First-principles data

formula	symmetry	case	functional	volume [Å³ per atom]	measured
Hf2Ti2CrC5	R-3m	-	DFT (PBEsol)	10	-
K2BiNbS6	P4/m	at 6 GPa	DFT (PBE)	22	-
Zr3N4 (zirconium(IV) nitride)	I-43d	-	DFT (PBEsol)	16	-
NbW3S7Se	P3m1	-	PBE+D3(BJ)	18	-
SiGe5N8	Cc	(001) in-plane biaxial strain of -1.6%	r2SCAN meta-GGA	12	-
Zn3SiO5	P4/nmm	-	DFT (PBE)	11	-
In4Se3S	P-6m2	-	PET-OMAD-S+D3(BJ) (machine-learned potential)	27	-
Ag5CuSn2	Pmm2	(100) in-plane biaxial strain of -1%	DFT (PBEsol)	17	-
Ag3CuNi2Sn2	Pm	-	DFT (PBEsol)	15	-
HfTiO4 (hafnium titanate)	Pmmm	-	CHGNet 0.3.0 (machine-learned potential)	12	-
BaRh2	Fd-3m	-	r2SCAN meta-GGA	21	-
Co2Pt2TiGe	P-6m2	-	DFT (PBEsol)	14	-
WMn2Sn	Fm-3m	(001) in-plane biaxial strain of +1.2%	DFT (PBE)	14	unstrained WMn2Sn (Fm-3m): volume 15.75 Å³/atom (diffraction)
Zn2STe	R3m	-	DFT (PBE)	25	-
α-Ti3C2Si	-	+0.5% uniaxial strain parallel to [1-100]	DFT (PBEsol)	12	unstrained Ti3C2Si (P63/mmc): volume 11.89 Å³/atom (diffraction)
ScLuS3	R-3c	-	DFT (PBEsol)	23	-